r²SCAN gives MnHfN2 in P3m1 (remark: doubtful: a missing or small moment may come from starting with too little spin, or none) a lowest optical phonon frequency at Γ (imaginary shown as negative) of 183.7 cm-1.

PET-OMAD-S (machine-learned potential) gives SnGe3S2Se2 in R3m a lowest optical phonon frequency at Γ (imaginary shown as negative) of 43.99 cm-1.

PBEsol predicts that KMg4Sb3 in R-3m ((0001) in-plane biaxial strain of +2%) has a lowest optical phonon frequency at Γ (imaginary shown as negative) of 48.30 cm-1.

r²SCAN predicts that InGa5Bi6 in P3m1 ((0001) in-plane biaxial strain of -3%) (remark: doubtful: differences from other cells or methods may come from unequal k-meshes, smearings or other settings) has a lowest optical phonon frequency at Γ (imaginary shown as negative) of 19.24 cm-1.

rVV10 predicts that HfSnPt2Se8 in P2/m ([100] axis strained uniaxially by +2.4%) has a lowest optical phonon frequency at Γ (imaginary shown as negative) of -54.33 cm-1.

LDA gives CaSn2Sb in P4/mmm (under biaxial strain of -4.5% in the (001) plane, other dimensions fixed) a lowest optical phonon frequency at Γ (imaginary shown as negative) of 74.71 cm-1.

PBEsol predicts that MgAsO3 in R-3 (remark: doubtful: two programs disagree under PBEsol) has a lowest optical phonon frequency at Γ (imaginary shown as negative) of 77.22 cm-1.

PET-OMat-S (machine-learned potential) gives YCuAg in Cmcm a lowest optical phonon frequency at Γ (imaginary shown as negative) of 66.87 cm-1.

rev-vdW-DF2 predicts that LiSeAsS in Pm has a lowest optical phonon frequency at Γ (imaginary shown as negative) of 101.9 cm-1.

r²SCAN predicts that calcite-type zinc carbonate ((11-20) in-plane biaxial strain of -3%) has a lowest optical phonon frequency at Γ (imaginary shown as negative) of 142.1 cm-1, an average κL at 300 K of 6.740 W/m·K, a κL (⊥ c, 300 K) of 6.705 W/m·K, a lattice thermal conductivity parallel to c (300 K) of 6.811 W/m·K and an average lattice thermal conductivity of the isotopically pure crystal at 300 K of 6.866 W/m·K. In the lab, ZnCO3 (R-3c) shows a thermal conductivity of 3.47 W/(m K) (polycrystal, 308 K, Birch-type apparatus on machined disks). In the lab, unstrained ZnCO3 (R-3c) shows a thermal conductivity of 3.43 W/(m K) (polycrystal, 97% dense, 308 K, steady state). In the lab, unstrained ZnCO3 (smithsonite, R-3c) shows a thermal conductivity of 2.56 W/(m K) (298 K).

r²SCAN gives Pt3Rh in Pm-3m (at 4 GPa) a lowest optical phonon frequency at Γ (imaginary shown as negative) of 130.7 cm-1.

PET-OMat-S (machine-learned potential) predicts that Fe3NiCo2 in Cmmm has a lowest optical phonon frequency at Γ (imaginary shown as negative) of 106.8 cm-1.

HSE06+D3 predicts that 3R-MoS2 in R3m (+2.4% shear strain between [1-100] and [0001]) has a lowest optical phonon frequency at Γ (imaginary shown as negative) of 300.7 cm-1.

LDA predicts that MoBr6 in P-31m has a lowest optical phonon frequency at Γ (imaginary shown as negative) of 50.16 cm-1.

r²SCAN predicts that CaMnF6 in R-3 (remark: doubtful: two programs disagree under PBEsol) has a lowest optical phonon frequency at Γ (imaginary shown as negative) of 106.5 cm-1.

PBEsol predicts that La2AgAu in R-3m has a lowest optical phonon frequency at Γ (imaginary shown as negative) of 55.63 cm-1.

r²SCAN predicts that GaAl4N5 in Imm2 has a lowest optical phonon frequency at Γ (imaginary shown as negative) of 162.3 cm-1, an ε∞ (isotropic average) of 4.464 and a static refractive index n(0) averaged over directions of 2.113.

HSE06 predicts that L12 Fe3Ga (applied [001]–[110] shear of +4.5%) has a lowest optical phonon frequency at Γ (imaginary shown as negative) of 187.2 cm-1.

SevenNet-l3i5 (machine-learned potential) gives HfRu4Pt in F-43m a lowest optical phonon frequency at Γ (imaginary shown as negative) of -58.10 cm-1.

PBEsol gives In4NAs3 in Pmm2 a lowest optical phonon frequency at Γ (imaginary shown as negative) of 43.05 cm-1.

PET-MAD-S 1.6 (machine-learned potential) predicts that Ru3PtGeSi3 in P4mm has a lowest optical phonon frequency at Γ (imaginary shown as negative) of 47.63 cm-1.

r²SCAN gives MgZnSSe in P-4m2 ((001) in-plane biaxial strain of +2%) a lowest optical phonon frequency at Γ (imaginary shown as negative) of 59.79 cm-1, an ε∞ (isotropic average) of 4.902, a static refractive index n(0) averaged over directions of 2.214 and a birefringence (ne − no) of -0.053.

r²SCAN predicts that Ca2AuCuP2 in P-6m2 (+1% biaxial strain in the (10-10) plane, other dimensions held) has a lowest optical phonon frequency at Γ (imaginary shown as negative) of 73.00 cm-1.

HISS gives BaCaS2 in P63/mmc a lowest optical phonon frequency at Γ (imaginary shown as negative) of 60.51 cm-1.

PET-OMat-S (machine-learned potential) predicts that LiCa2PSe in P4/mmm has a lowest optical phonon frequency at Γ (imaginary shown as negative) of -83.17 cm-1.

PBEsol gives BaMg2SeS2 in Immm ([001] axis strained uniaxially by -1.5%) a lowest optical phonon frequency at Γ (imaginary shown as negative) of 48.35 cm-1, an ε∞ (isotropic average) of 5.544 and a static refractive index n(0) averaged over directions of 2.354.

HSE06 gives V5Al in Cmmm a lowest optical phonon frequency at Γ (imaginary shown as negative) of 159.9 cm-1.

r²SCAN predicts that TiNbGe in I4/mmm has a lowest optical phonon frequency at Γ (imaginary shown as negative) of 117.7 cm-1.

rVV10 predicts that YAlSe3 in R3m has a lowest optical phonon frequency at Γ (imaginary shown as negative) of -26.00 cm-1.

rVV10 predicts that TiPt2S2Se4 in P3m1 has a lowest optical phonon frequency at Γ (imaginary shown as negative) of 26.86 cm-1.

optB88-vdW predicts that MoCu2 in I4/mmm has a lowest optical phonon frequency at Γ (imaginary shown as negative) of 143.3 cm-1.

PBEsol gives Cu2Ag in Cmcm a lowest optical phonon frequency at Γ (imaginary shown as negative) of 68.93 cm-1, a dimensionless electron–phonon coupling λel-ph of 0.180 and an electron mean free path λ (300 K) of 29.15 nm.